zinc-blende aluminum arsenide (F4̄3m), (001) plane strained biaxially by -3% | PBEsol | E_strained − E_unstrained 14.91 meV per atom | mean in-plane stress σ∥ (positive = tensile) -3.578 GPa
monoclinic RuIrTi₂Si₄ (Pm) | PET-OMat-S (machine-learned potential) | bulk modulus B 171 GPa
tetragonal TaHfSr₂O₆ (P4/mmm) | PBE | average volume per atom 13.8 Å3/atom
PdAuSn8 (C222), +1.6% biaxial strain in the (010) plane | vdW-DF-cx | average DOS within approximately ±0.2 eV of the Fermi level 0.382 states/eV per atom
tetragonal tungsten(VI) oxide (P4/nmm) | rev-vdW-DF2 | E − E(P6/mmm) -32.54 meV per atom
BaSr2Ti3O9 (P4/mmm), +1.5% uniaxial strain along [110] | rigid-ion Morse (force field) | average volume per atom 12.4 Å3/atom
tetragonal copper(I) bromide (I4₁/amd) | PBE+D3(BJ) | average volume per atom 23.8 Å3/atom [observed: CuBr (F-43m): volume 23.09 Å³/atom (diffraction)]
Se (Pmc21), at 4 GPa | PBEsol (remark: doubtful) | average nearest-neighbour interatomic distance 2.676 angstrom | smallest separation between any selenium atom and another atom 2.676 angstrom
cubic bismuth (Im3̄m) | revPBE | average volume per atom 32.1 Å3/atom [observed: Bi (R-3m): volume 35.39 Å³/atom (diffraction)]
Sr2ZrNbO6 (P4/mmm) | SevenNet-l3i5 (machine-learned potential) | wavenumber of the lowest-lying optical phonon at the Brillouin zone centre (negative if imaginary) -36.27 cm⁻¹
zinc-blende ZnTe, external pressure of 1 GPa | RPBE | average volume per atom 30.1 Å3/atom [observed: ZnTe (F-43m) at ambient pressure: volume 28.22 Å³/atom (diffraction)]
cubic In₄Sb₃P (P4̄3m) | PBE (remark: doubtful) | shear modulus (VRH average) 15.17 GPa | Hill-averaged Young's modulus 40.51 GPa | C11 56.17 GPa | C12 33.20 GPa | C44 18.29 GPa | Poisson's ratio from the Hill-averaged bulk and shear moduli 0.335
trigonal GaAl₂Y₃O₉ (P3̄m1) | PBE | formation energy from the elements -2.94 eV per atom
monoclinic TaScSr₂O₆ (C2/m) | PBE | formation energy from the elements -3.22 eV per atom
ZnSiN2 (R3m), at 10 GPa | r2SCAN | directional harmonic mean hole mass ⟨1/mh*⟩⁻¹ 0.725 m_0
monoclinic NbTaTiN₃ (C2/m) | PBE | theoretical band gap 0.00 eV
monoclinic magnesium metasilicate (Cm) | rigid-ion Morse (force field) (remark: without LO-TO splitting) | highest Γ-point phonon frequency 964 cm⁻¹ [observed: MgSiO3 (R-3): highest zone-centre phonon 802 cm⁻¹ (powder, 293 K, Raman spectroscopy)]
FePtNi (Imm2) | MACE-MPA-0 (machine-learned potential) | average volume per atom 13.1 Å3/atom
tetragonal Al₂Ga₃InN₆ (P4̄m2) | PBE | wavenumber of the lowest-lying optical phonon at the Brillouin zone centre (negative if imaginary) 91.96 cm⁻¹
monoclinic Al₄CuRu (P2₁/m), uniaxial strain ∥ [001]: +1.5% | r2SCAN | average DOS within approximately ±0.4 eV of the Fermi level 0.387 states/eV per atom
fcc copper, under biaxial strain of +2% in the (001) plane, other dimensions fixed | GFN1-xTB (tight binding) | E_strained − E_unstrained 5.311 meV per atom | mean in-plane stress σ∥ (positive = tensile) 2.758 GPa
monoclinic In₆Se₇ (P2₁/m), uniaxial strain ∥ [010]: +0.8% | PBEsol | E_strained − E_unstrained 0.289 meV per atom | uniaxial tensile stress (negative in compression) 0.467 GPa
orthorhombic SnNiRuSi (Pmn2₁), (100) plane strained biaxially by +2.4% | PBE | average volume per atom 16.2 Å3/atom
VW3 (Cmmm) | PET-OMat-S (machine-learned potential) | bulk modulus B 265 GPa